Computed values

Crystal & Space group & System & Functional & Remark & Result & measured \\
\hline
ordered Cd$_{0.5}$Hg$_{0.5}$O & P3m1, No. 156 & - & PBEsol & - & heat of formation -0.62 eV per atom & - \\
MoGeSi & I4mm, No. 107 & - & PBE & - & heat of formation -0.29 eV per atom & - \\
Cd$_2$MnNiO$_4$ & P3m1, No. 156 & SL with (m, n) = (2, 2) & LDA & not the ground state & calculated electronic band gap 0.00 eV & - \\
La$_2$AlGaO$_6$ & P4/mmm, No. 123 & SL with (m, n) = (2, 2) & PBEsol & - & ρ$_{calc}$ 7.011 g/cm3; mean nearest-neighbour distance 2.055 Å; lattice parameter a 3.820 Å; c 15.28 Å; average bond length from Al to its 6 closest atoms 1.894 Å; average bond length from Ga to its 6 closest atoms 1.926 Å & - \\
Heusler LiAg$_2$Sn & Fm-3m, No. 225 & - & LAK & - & density of states within about 0.4 eV of the Fermi energy 0.219 states/eV per atom & - \\
CoCl2 & - & sheet, two layers, turned 180°, Cl over a deeper Cl & PBEsol & - & net magnetic moment μ 1.00 μ_B/atom & - \\
TiSe$_2$ (titanium diselenide) & I-42d, No. 122 & - & PBEsol & - & average volume per atom 26.9 Å3/atom & TiSe2 (P-3m1): volume 21.60 Å³/atom (diffraction) \\
ordered AlAs$_{0.5}$P$_{0.5}$ & P3m1, No. 156 & SL with (m, n) = (1, 1) & PBEsol & - & ρ$_{calc}$ 3.058 g/cm3; mean nearest-neighbour distance 2.397 Å; lattice parameter a 3.937 Å; c 6.468 Å; average bond length from P to its 4 closest atoms 2.391 Å; average bond length from As to its 4 closest atoms 2.441 Å & - \\
IrPtNi2GeSi3 & Pm & 2 + 2 superlattice & PBEsol & - & heat of formation -0.61 eV per atom & - \\
Sc$_2$TaNbO$_8$ & Cmmm, No. 65 & SL with (m, n) = (1, 1) & SevenNet-l3i5+D3(BJ) (machine-learned potential) & - & incompressibility 199 GPa & - \\
ordered Mg$_{0.5}$Hg$_{0.5}$O & P3m1, No. 156 & - & PBEsol0 & - & calculated electronic band gap 1.59 eV & - \\
In$_3$GaAl$_2$As$_6$ & P-4m2, No. 115 & - & PBEsol & - & CBM effective mass 0.03 m_e & - \\
MoTe2 & - & sheet & HSE06 & - & E$_{vac}$ − E$_{VBM}$ 5.21 eV & - \\
Ga2SeS & - & sheet, two layers, turned 180°, S over Ga & LDA & doubtful & EA 4.17 eV & - \\
CsSnI$_2$Br perovskite & P4/mmm, No. 123 & - & PET-OMat-S (machine-learned potential) & - & heat of formation -1.17 eV per atom & - \\
Sb$_2$Se$_2$Te & - & nanosheet, bilayer, one layer rotated by 180°, Se directly above Te & r2SCAN & doubtful & E$_{vac}$ − E$_{VBM}$ 4.54 eV & - \\
KTlTeCl$_6$ & R-3m, No. 166 & SL with (m, n) = (2, 2) & LDA & - & heat of formation -1.21 eV per atom & - \\
NiWNb$_2$Mo$_4$ & P4/nmm, No. 129 & SL with (m, n) = (2, 2) & PBE & - & heat of formation 0.08 eV per atom & - \\
Al$_2$Ga$_2$PAs$_2$Sb & Amm2, No. 38 & SL with (m, n) = (1, 1) & PBE & - & heat of formation -0.33 eV per atom & - \\
NiCu & P-3m1, No. 164 & - & LDA & - & calculated electronic band gap 0.00 eV & - \\
Ga$_2$Al$_2$Se$_3$S$_3$ & P1, No. 1 & SL with (m, n) = (2, 2) & WC & - & CBM effective mass 0.22 m_e & - \\
TaS$_2$ (tantalum disulfide) & - & nanosheet, parallel bilayer, S-on-Ta stacking & PBE+D3(BJ) & - & E$_{vac}$ − E$_F$ 5.93 eV & - \\
Si2N2O & Cmc21 & - & LDA & - & lattice parameter a 8.896 Å; lattice parameter b 5.494 Å; c 4.846 Å; ρ$_{calc}$ 2.810 g/cm3; mean nearest-neighbour distance 1.667 Å; average bond length from Si to its 4 closest atoms 1.700 Å & a = 8.872, b = 5.492, c = 4.849 Å (diffraction, on the paper's own axes), density 2.84 g/cm³ (sinoite, calculated density) \\
Cs$_2$AgAuO$_2$ & C2/m, No. 12 & SL with (m, n) = (1, 1) & r2SCAN+D3(BJ) & - & heat of formation -0.89 eV per atom & - \\
Si (silicon) & - & nanosheet, bilayer, 0° twist, Si at the hollow site & rev-vdW-DF2 & - & lattice parameter a 3.844 Å; mean nearest-neighbour distance 2.320 Å; thickness d from the bottommost to the topmost atom 3.868 Å; vertical separation of the two layer centers 3.192 Å & - \\
KLaHfTiO$_6$ & Pm, No. 6 & SL with (m, n) = (1, 1) & LDA & - & calculated electronic band gap 2.27 eV & - \\
ScTlS$_2$ & R-3m, No. 166 & - & PBE & - & hole effective mass m$_h$* harmonically averaged over directions 0.331 m_e & - \\
MgZnSe2 & Pmc21 & 3 + 3 superlattice & PET-OMat-S (machine-learned potential) & - & average volume per atom 25.3 Å3/atom & - \\
PdPtAs$_4$ & P-1, No. 2 & SL with (m, n) = (1, 1) & MACE-MPA-0 (machine-learned potential) & - & Debye temperature from elastic wave velocities 284.8 K & - \\
BiSbSe$_2$Te & - & nanosheet, bilayer, one layer rotated by 180°, Se directly above Te & PBE+D3(BJ) & - & E$_{vac}$ − E$_{VBM}$ 5.30 eV & - \\
ordered AlAs$_{0.5}$Sb$_{0.5}$ & R3m, No. 160 & - & LDA & - & heat of formation -0.26 eV per atom & - \\
Zr2SSeTe2 & P3m1 & - & LDA & - & calculated electronic band gap 0.00 eV & - \\